Simulation summary

With DFT-PBEsol, we obtain for Li₃Ga₂ (R-3m, #166) a mean atomic volume of 14.6 Å³/atom. Measurements on it find a volume of 15.30 Å³/atom (diffraction).